[SevenNet-0 (machine-learned potential)] CsCl-type InRh [Pm-3m], +1% biaxial strain in the (110) plane: volume per atom = 17.2 Å³/atom [expt.: unstrained InRh (Pm-3m): volume 16.32 Å³/atom (diffraction)]
[optPBE-vdW] bismuth selenide bromide [P2_1/m]: volume per atom = 33.6 Å³/atom
[rVV10] C28H24N2O4S4 [P-1], at 3 GPa (remark: doubtful: the cell isn't fully relaxed): volume per atom = 8.9 Å³/atom [expt.: C28H24N2O4S4 (P-1) at ambient pressure: volume 10.78 Å³/atom (296 K, diffraction)]
[PET-OMat-S (machine-learned potential)] Sn2ZnPbSeS3 [Cm] (remark: doubtful: it relaxed to a cell whose proportions differ from the given one's by over 8%): volume per atom = 27.2 Å³/atom
[GGA-PBEsol] ZnSbAs [P3m1], -3% biaxial strain in the (0001) plane: volume per atom = 20.4 Å³/atom
[r²SCAN] Sn2NbTiAs2 [P4mm], +1.5% biaxial strain in the (001) plane: volume per atom = 20.4 Å³/atom
[HSE] chalcopyrite CdSiAs2 [I-42d], at 4 GPa: volume per atom = 22.7 Å³/atom
[WC] AlGa2P3 [Cm], at 1 GPa: volume per atom = 20.3 Å³/atom
[r²SCAN] AlCuTi4 [P4/mmm], -0.75% biaxial strain in the (110) plane: volume per atom = 15.8 Å³/atom
[LAK] GaAl3NPAs2 [Cm]: volume per atom = 19.0 Å³/atom
[GGA-PBEsol] SnPbAg2O4 [P-6m2]: volume per atom = 16.4 Å³/atom
[SevenNet-0 (machine-learned potential)] HfSc2Ba3O9 [P-3m1]: volume per atom = 15.0 Å³/atom
[BEEF-vdW] ZrAgGe2 [P4/nmm]: volume per atom = 18.6 Å³/atom
[SevenNet-0 (machine-learned potential)] PdKCsSi2 [P-6m2]: volume per atom = 40.9 Å³/atom
[rev-vdW-DF2] TaFeTe3 [P2_1/m], spins alternating (010) planes: volume per atom = 25.5 Å³/atom [expt.: TaFeTe3 (P21): volume 25.28 Å³/atom (diffraction)]
[PET-OMat-S (machine-learned potential)] MnMgSi [P4/nmm]: volume per atom = 15.5 Å³/atom
[N12] ZnHg2Cd2Se5 [I-4m2], -2% uniaxial strain along [001]: volume per atom = 27.5 Å³/atom
[r²SCAN] calcium indium oxide [Fd-3m]: volume per atom = 14.4 Å³/atom
[r²SCAN] TlAg4Sc5 [P4/mmm]: volume per atom = 20.5 Å³/atom
[r²SCAN] CuCr3 [Cmmm]: volume per atom = 11.4 Å³/atom
[r²SCAN] Cu2ZnGeS3Te [P1], at 4 GPa: volume per atom = 19.5 Å³/atom
[M06-SX] TaSb [P2_13]: volume per atom = 19.7 Å³/atom
[PET-OMAD-S+D3(BJ) (machine-learned potential)] Bi2Se2Te [R3m]: volume per atom = 28.1 Å³/atom [expt.: Bi2Se2Te (R-3m): volume 29.43 Å³/atom (diffraction)]
[PET-MAD-S 1.6 (machine-learned potential)] SrAu2SiS4 [I222]: volume per atom = 23.7 Å³/atom